Calculations on Sn5SSe2Te2 in R3m, rhombohedral with r²SCAN yield a shear modulus (Hill average) of 16.74 GPa, a Young's modulus (Hill average) of 42.64 GPa, an elastic constant C11 of 78.31 GPa, an elastic constant C12 of 22.07 GPa, an elastic constant C13 of 21.42 GPa and an elastic constant C33 of 29.58 GPa. With r²SCAN, we obtain for GaAl3BAs5 in R3m a formation energy of -0.35 eV per atom. With GGA-PBEsol, we obtain for hafnium indium sulfide (HfInS2) in R-3m, rhombohedral a resistivity times mean free path, ρλ (mean over directions) of 17.36 10⁻¹⁶ Ω m², a resistivity times mean free path, ρλ (in the basal plane) of 12.89 10⁻¹⁶ Ω m², a resistivity times mean free path, ρλ (along c) of 56.69 10⁻¹⁶ Ω m² and a Poisson's ratio (Hill average) of 0.338. Calculations on tetragonal SiS2 in I-42d, tetragonal (+1.6% biaxial strain in (110), no Poisson relaxation) with M06 yield a calculated band gap of 5.10 eV. Calculations on InAl3N2As2 in P3m1, trigonal (under +3.6% shear between [1-100] and [11-20]) with GGA-PBEsol yield a density of states within about 0.2 eV of the Fermi level of 0.092 states/eV per atom, an energy relative to the unstrained cell of 2.550 meV/atom and a shear stress of 1.200 GPa. Calculations on full-Heusler MnNi2Al with HISS (remark: without LO-TO splitting) yield a highest zone-center phonon frequency of 307 cm⁻¹. Calculations on scandium indium aluminum nitride (ScInAl2N4) in Cm, monoclinic with HSE06 yield a formation energy of -0.97 eV per atom. With r²SCAN, we obtain for AlBNP in P3m1, trigonal (uniaxially strained by -2% along [1-100]) a lowest optical phonon at the zone centre (negative if imaginary) of 192.9 cm⁻¹, a mean lattice thermal conductivity at 300 K of 227.6 W/(m K), a lattice thermal conductivity across the c axis at 300 K of 268.4 W/(m K), a lattice thermal conductivity along the c axis at 300 K of 145.8 W/(m K) and a mean lattice thermal conductivity at 300 K with a single isotope of each element of 233.6 W/(m K). With GGA-PBEsol, we obtain for the Hf-Au-Zn compound Hf4AuZn in Cmmm, orthorhombic a calculated band gap of 0.00 eV. Calculations on SrBaO4 in C2/m with GGA-PBEsol yield a formation energy of -1.97 eV per atom. With BEEF-vdW, we obtain for the Ca-In-Ni compound Ca2InNi2 in Immm, orthorhombic a lowest optical phonon at the zone centre (negative if imaginary) of 93.98 cm⁻¹. Calculations on SrCaAg2Cu2Si4 in C222 with r²SCAN yield a density of states within about 0.2 eV of the Fermi level of 0.291 states/eV per atom. With GGA-PBEsol, we obtain for the Hf-V-Al compound HfVAl2 in P4/mmm, tetragonal a density of states within about 0.2 eV of the Fermi level of 0.667 states/eV per atom, a mean Fermi velocity of 3.665 10⁵ m/s, a shear modulus (Hill average) of 73.15 GPa, a Young's modulus (Hill average) of 184.9 GPa, an elastic constant C11 of 241.1 GPa and an elastic constant C12 of 57.54 GPa. Calculations on InGa5BSb7 in R3m, rhombohedral with PET-OMat-S+D3(BJ) (machine-learned potential) (remark: without LO-TO splitting) yield a highest zone-center phonon frequency of 525 cm⁻¹. Calculations on Hf2NiSi2 in Immm (on the lattice of Hf2PdSi2) with HSE06 (remark: without LO-TO splitting) yield a highest zone-center phonon frequency of 346 cm⁻¹. Calculations on gallium aluminum antimonide (GaAl6Sb7) in R3m, rhombohedral with GGA-PBEsol (remark: without LO-TO splitting) yield a highest zone-center phonon frequency of 327 cm⁻¹. With PBEsol+D3(BJ), we obtain for wurtzite ZnSe in P63mc, hexagonal (remark: without LO-TO splitting) a highest zone-center phonon frequency of 226 cm⁻¹. In experiments on ZnSe (zinc blende, F-43m), the highest zone-centre phonon is 205 cm⁻¹ (powder, 300 K, Raman scattering). Calculations on Pb3SnSeTe3 in P4/mmm, tetragonal with GGA-PBEsol yield a volume of 31.6 Å³ per atom. Calculations on wurtzite CdS (uniaxially strained by +0.5% along [1-100]) with PET-OMat-S (machine-learned potential) yield an energy relative to the unstrained cell of 0.106 meV/atom and a uniaxial stress, positive in tension of 0.253 GPa. Calculations on CdHgSSe in P3m1, trigonal with PET-OMat-S (machine-learned potential) yield an elastic constant C44 of 13.62 GPa, a Poisson's ratio (Hill average) of 0.349, a longitudinal speed of sound in a polycrystal of 3.277 km/s, a transverse speed of sound in a polycrystal of 1.577 km/s and an elastic Debye temperature of 172.9 K. Calculations on MgPSe in Pmn21, orthorhombic with GGA-PBEsol yield a bulk modulus of 56 GPa. With r²SCAN, we obtain for Rb3ClBr2 in P-3m1 a mean electron effective mass of 0.40 electron masses. Calculations on niobium iron cobalt silicide (NbFeCoSi) in F-43m, cubic with HSE06 (remark: without LO-TO splitting) yield a highest zone-center phonon frequency of 292 cm⁻¹. With GLLB-SC, we obtain for wurtzite GaN (biaxial ε∥ = -2%, (10-10) plane) a calculated band gap of 3.34 eV. Experimentally, unstrained GaN (P63mc) has a band gap of 3.4 eV (bulk).